{"compound": "6R-TaS₂", "system": "Ge_S (site 3 of 4), 1-in-16 replacement", "method": "PET-OMAD-S (machine-learned potential)", "remark": "doubtful: it includes the strain energy of another functional's geometry", "ΔE_sub [eV]": 3.07}
{"compound": "ScZrIn(10-10)", "space_group": "P6₃/mmc, no. 194", "system": "film 4.3 angstroms in thickness", "method": "HSEsol+SOC", "work function [eV]": 3.57}
{"compound": "MgZnSi₂N₄", "space_group": "I-4, no. 82", "method": "GLLB-SC", "calculated band-gap energy [eV]": 5.66}
{"compound": "ZrNb2N", "space_group": "P4/nmm", "system": "(100) surface, 9.8 Å film", "method": "HISS", "work function [eV]": 3.30}
{"compound": "Hf2Zr3N4", "space_group": "P-3m1", "system": "(10-10) surface, 11.1 Å film", "method": "r²SCAN", "average DOS within approximately ±0.2 eV of the Fermi level [states/eV per atom]": 0.515}
{"compound": "Sr₂MgZn(110)", "space_group": "Fm-3m, no. 225", "system": "film 11.2 angstroms in thickness", "method": "GGA-PBEsol", "surface energy γ [J m-2]": 0.55}
{"compound": "Zn₂SnGeN₄", "space_group": "I-4, no. 82", "system": "Al_Zn (site 1 of 2), 1-in-8 replacement", "method": "r²SCAN", "ΔE_sub [eV]": -1.50}
{"compound": "InNbO₄", "space_group": "P2/c, no. 13", "system": "P_In, 1-in-4 replacement", "method": "vdW-DF-cx", "remark": "doubtful: it includes the strain energy of another functional's geometry", "ΔE_sub [eV]": 1.79}
{"compound": "Sr₃Au₄Cu₂(110)", "space_group": "C2/m, no. 12", "system": "film 8.3 angstroms in thickness", "method": "HSE06", "calculated band-gap energy [eV]": 0.00}
{"compound": "SrLaFeSnO₆", "space_group": "Pc, no. 7", "system": "Sb_Sn, 1-in-4 replacement", "method": "HSE06", "remark": "not the ground state", "calculated E_LUMO − E_HOMO [eV]": 1.431, "net spin magnetisation per cell [μ_B]": 19, "largest local spin magnetic moment μ_spin [μ_B]": 4.175}
{"compound": "MgV2O2F8", "system": "neutral V vacancy in a sheet, 26-atom cell", "method": "r²SCAN", "remark": "doubtful", "conduction band minimum below the vacuum level [eV]": 9.14}
{"compound": "Fe6Co2N", "system": "(101) film, about 8 Å thick (on the ordered crystal's own axes), with Cu for the outermost Co", "method": "GGA-PBEsol", "⟨d_NN⟩ [Å]": 2.007, "vertical distance between the top and bottom atoms [Å]": 6.872, "distance from a substituted site to the nearest host atom in the film [Å]": 2.533}
{"compound": "IrPTe(001)", "space_group": "P2₁3, no. 198", "system": "film 9.0 angstroms in thickness", "method": "SG4", "conduction band minimum below the vacuum level [eV]": 4.58}
{"compound": "TaCr3Al2C2", "space_group": "P3m1", "system": "neutral O interstitial, 32-atom cell", "method": "r²SCAN", "remark": "doubtful: the average over energy may be far from the value at the Fermi level itself, and can even change the other way", "average DOS within approximately ±0.4 eV of the Fermi level [states/eV per atom]": 0.647}
{"compound": "BaInAs", "space_group": "Pnma", "method": "rMS-RPBEl", "average DOS within approximately ±0.4 eV of the Fermi level [states/eV per atom]": 0.202}
{"compound": "Co₇Ag₅Cu₂", "space_group": "P3m1, no. 156", "method": "r²SCAN", "average DOS within approximately ±0.4 eV of the Fermi level [states/eV per atom]": 0.598, "spin polarization near the Fermi level [%]": -55.47, "largest local spin magnetic moment μ_spin [μ_B]": 1.958}
{"compound": "Ta₂MoN₃", "space_group": "Pmc2₁, no. 26", "system": "neutral V_N (next to 4 Mo and 1 Ta), 24 atoms per supercell", "method": "GGA-PBEsol", "average DOS within approximately ±0.4 eV of the Fermi level [states/eV per atom]": 0.330}
{"compound": "RhPtNi₂(100)", "space_group": "I-4m2, no. 119", "system": "film 3.6 angstroms in thickness", "method": "TASK", "average DOS within approximately ±0.2 eV of the Fermi level [states/eV per atom]": 0.967, "largest local spin magnetic moment μ_spin [μ_B]": 1.205}
{"compound": "AgCu₅Zn₄", "space_group": "P4/mmm, no. 123", "system": "Mg_Ag, 1-in-4 replacement", "method": "r²SCAN", "remark": "doubtful: the k-mesh, or the interpolation on it, may be too coarse", "lattice parameter a [Å]": 2.866, "unit-cell parameter c [Å]": 15.63, "⟨d_NN⟩ (dopant site, 14-fold coordination) [Å]": 2.840}
{"compound": "La₂Ni₃IrGe₄", "space_group": "P4mm, no. 99", "system": "neutral V_Ni (4-fold site), 30 atoms per supercell", "method": "GGA-PBEsol", "average DOS within approximately ±0.4 eV of the Fermi level [states/eV per atom]": 0.639}
{"compound": "Hg₄TeSO₈", "space_group": "P2, no. 3", "method": "LDA", "remark": "doubtful: it includes the strain energy of another functional's geometry", "energy of mixing ΔE_mix (reference states: Hg₂SO₄ and Hg₂TeO₄, both in space group P2/c) [meV per atom]": 10.21}
{"compound": "AuInSn", "space_group": "F-43m", "system": "(110) surface, 9.3 Å film", "method": "SCAN+rVV10", "remark": "doubtful: it includes the strain energy of another functional's geometry", "surface energy γ [J m-2]": 0.68}
{"compound": "NiO", "space_group": "R-3m, no. 166", "system": "vanadium substitutional on Ni, 1-in-26 replacement", "method": "HSE06", "calculated largest energy gap near the Fermi level [eV]": 2.420, "calculated E_LUMO − E_HOMO [eV]": 2.052, "net spin magnetisation per cell [μ_B]": 1, "largest local spin magnetic moment μ_spin [μ_B]": 2.391, "experiment": "undoped NiO (R-3m): band gap = 4.0 eV (powder, O K-edge x-ray emission and absorption)"}
{"compound": "FeCoPd₄(110)", "space_group": "P4/mmm, no. 123", "system": "film 7.6 angstroms in thickness", "method": "r²SCAN", "⟨d_NN⟩ [Å]": 2.556, "slab thickness d between the centres of the outermost atoms [Å]": 5.848, "shortest interatomic distance d_min [Å]": 2.510}
{"compound": "CdAlAsSe(11-20)", "space_group": "R3m, no. 160", "system": "film 8.2 angstroms in thickness", "method": "PBEsol+D3", "ionisation energy [eV]": 5.51}
{"compound": "CaNiSi₃", "space_group": "I4mm, no. 107", "method": "v2-sregTM", "average DOS within approximately ±0.4 eV of the Fermi level [states/eV per atom]": 0.282}
{"compound": "HfRh6Si4", "space_group": "P-6m2", "system": "Ir substituting for Rh (5-fold site), 1 in 18", "method": "LDA", "remark": "doubtful: it includes the strain energy of another functional's geometry", "ΔE_sub [eV]": 0.24}
{"compound": "VBiO3", "space_group": "Pnma", "method": "r2SCAN+rVV10", "net magnetization [Bohr magnetons per atom]": 0.40}
{"compound": "A15 Nb₃Al", "space_group": "Pm-3n, no. 223", "system": "Sb_Al, 1-in-8 replacement", "method": "r2SCAN+SOC", "average DOS within approximately ±0.4 eV of the Fermi level [states/eV per atom]": 1.157}
{"compound": "Pt₆Pd₂Cu", "space_group": "P-6m2, no. 187", "method": "HSE06", "ΔE_f [eV/atom]": -0.05}
{"compound": "Ag₆InSn", "space_group": "P-6m2, no. 187", "system": "neutral Sn_Ag (site 1 of 2), 24 atoms per supercell", "method": "HSE06", "remark": "doubtful", "average DOS within approximately ±0.4 eV of the Fermi level [states/eV per atom]": 0.258}
{"compound": "Pt₃In₈Ga(111)", "space_group": "Pm-3m, no. 221", "system": "film 3.7 angstroms in thickness", "method": "r2SCAN+SOC", "remark": "doubtful", "average DOS within approximately ±0.2 eV of the Fermi level [states/eV per atom]": 0.589}